Within GGA-PBE, rhombohedral In₃AlP₂As₂ (#160) ([11̄00] axis strained uniaxially by -1.5%) is found to have a calculated band gap of 0.3 eV.
tetragonal SrCaFe₂O₆ (#123) was studied in GGA-PBE, where its V/N equals 11 Å³ per atom.
Within HSE06@PBE, a free-standing 2D crystal of GaSe is found to have an ionization energy of 6.3 eV.
Within MACE-MPA-0 (machine-learned potential), AlBP2 (P-4m2) is found to have a V/N of 16 Å³ per atom.
Within GGA-PBEsol, tetragonal PbSnO₂Se (#107) is found to have a V/N of 17 Å³ per atom.
Within GGA-PBE, a free-standing 2D crystal of GeBi₂Te₄ is found to have an electron affinity of 4.1 eV.
CsCl-type CaHg (#221) was studied in MS2, where its density of states within about 0.2 eV of the Fermi energy equals 0.566 states/eV per atom and its Fermi velocity averaged over the Fermi surface equals 8.292 10⁵ m/s.
GeSb2S2Te2 (Cm) was studied in HSE, where its calculated band gap equals 0.2 eV.
Within GGA-PBE, Ru2Co3Al5 (P-6m2) is found to have a calculated density of 6.211 g cm⁻³, a ⟨dNN⟩ of 2.561 angstrom, a unit-cell edge length a of 2.718 angstrom, a c lattice constant of 21.47 angstrom and a mean bond length between the Al site and its 12 nearest neighbours of 2.760 angstrom.
Within MACE-MPA-0 (machine-learned potential), Ni4GeSi3 (R3) (+1% biaxial strain in the (0001) plane, other dimensions held) is found to have a strain energy of 2.737 meV atom⁻¹ and an average of the two in-plane principal stresses (tension taken as positive) of 3.642 GPa.
A free-standing 2D crystal of GeTiO₃ was studied in r²SCAN, where its electron affinity equals 4.0 eV.
Within GGA-PBE, GeSiO4 (I-4) (+1.5% biaxial strain in the (001) plane) is found to have a strain energy of 0.572 meV atom⁻¹ and an average of the two in-plane principal stresses (tension taken as positive) of 0.620 GPa.
Within MACE-MPA-0 (machine-learned potential), rhombohedral InGaAl₂O₆ (#146) (+1% equibiaxial strain in (0001), other strain components zero) is found to have a strain energy of 3.176 meV atom⁻¹ and an average of the two in-plane principal stresses (tension taken as positive) of 4.954 GPa.
Within GGA-PBE, tetragonal ZrRu₂N₃ (#139) is found to have a calculated density of 8.710 g cm⁻³, a ⟨dNN⟩ of 2.109 angstrom, a unit-cell edge length a of 3.087 angstrom, a c lattice constant of 13.42 angstrom and a mean bond length between the Ru site and its 6 nearest neighbours of 2.176 angstrom.
rhombohedral ordered Ga₀.₅Al₁.₅O₃ (#148) (under biaxial strain of -2% in the (0001) plane) was studied in GGA-PBEsol, where its εzz (z normal to the (0001) plane) equals 1.014 %.
tetragonal Ba₃In₂O₆ (#139) (under biaxial strain of -1.6% in the (100) plane) was studied in PBEsol0, where its calculated direct band gap equals 3.418 eV.
Within RPBE, orthorhombic Ta₂Nb₂C₂TeS (#25) is found to have a calculated band gap of 0.0 eV.
Within HSE03, a free-standing 2D crystal of WTeSe (+1.5% in-plane biaxial strain) is found to have a calculated band gap of 1.6 eV.
rock-salt PbTe (#225) was studied in GGA-PBEsol, where its V/N equals 33 Å³ per atom. As measured, PbTe (Fm-3m) has a volume of 33.60 Å³/atom (diffraction).
tetragonal Pb₂ZrSnO₆ (#99) (P4mm chemical order, 33% hetero-pairs) was studied in GGA-PBE, where its V/N equals 15 Å³ per atom.
Within rev-vdW-DF2, trigonal Ge₂Al₂S₅ (#164) is found to have a calculated density of 3.490 g cm⁻³, a ⟨dNN⟩ of 2.516 angstrom, a unit-cell edge length a of 3.619 angstrom, a c lattice constant of 15.08 angstrom and a mean bond length between the Al site and its 3 nearest neighbours of 2.351 angstrom.
Within GGA-PBEsol, NaMg4Sc (F-43m) is found to have a V/N of 25 Å³ per atom.
WMo3S4Te4 (Pm) (-1.5% biaxial strain in the (001) plane) was studied in rev-vdW-DF2, where its unit-cell edge length a equals 5.677 angstrom, its b lattice parameter equals 3.294 angstrom, its c lattice constant equals 13.67 angstrom, its calculated density equals 7.211 g cm⁻³, its ⟨dNN⟩ equals 2.511 angstrom and its minimum distance from Mo to its nearest neighbors equals 2.402 angstrom.
Within r²SCAN, rhombohedral AlSb (#166) (pressure: 2 GPa) (remark: doubtful: the k-mesh, or the interpolation on it, may be too coarse) is found to have a unit-cell edge length a of 3.220 angstrom, a c lattice constant of 14.61 angstrom, a ⟨dNN⟩ of 3.064 angstrom, a minimum distance from Sb to its nearest neighbors of 3.064 angstrom and a longest Sb bond length in the first coordination shell of 3.220 angstrom.
Within LDA, cubic CuZr (#221) (under biaxial strain of +3% in the (111) plane) (remark: without LO-TO splitting) is found to have a top zone-centre optical mode of 184 cm^-1.
orthorhombic ordered W₀.₇₅Mo₀.₂₅O₃ (#47) ([100] axis strained uniaxially by -0.5%) was studied in GGA-PBE, where its V/N equals 14 Å³ per atom.
Within LAK, rhombohedral HfTi₃C₃N (#160) (under biaxial strain of -0.5% in the (0001) plane) is found to have a density of states within about 0.2 eV of the Fermi energy of 0.157 states/eV per atom.
rhombohedral ScAlO₃ (#155) (+2.4% strain along [0001], no Poisson relaxation) was studied in rigid-ion Morse (force field), where its strain energy equals 6.640 meV atom⁻¹ and its uniaxial normal stress (compression negative) equals 8.666 GPa.
GeSi2O6 (C222) was studied in HSE06@PBE, where its calculated band gap equals 6.6 eV.
rhombohedral LuAl₃O₆ (#146) was studied in GGA-PBEsol (remark: without LO-TO splitting), where its top zone-centre optical mode equals 731 cm^-1.
Within r2SCAN+D3(BJ), hexagonal GaP (#186) (at the lattice parameters of InP) is found to have a calculated direct band gap of 0.523 eV. Measurements on unstrained GaP (phase not stated) find a smallest direct gap of 2.77 eV (4 K).
Within GGA-PBEsol, rhombohedral GeSb₂Se₄ (#166) (under +3.38% shear between [112̄0] and [0001]) is found to have a ⟨dNN⟩ of 2.733 angstrom, a minimum distance from Sb to its nearest neighbors of 2.785 angstrom and a longest Sb bond length in the first coordination shell of 2.828 angstrom.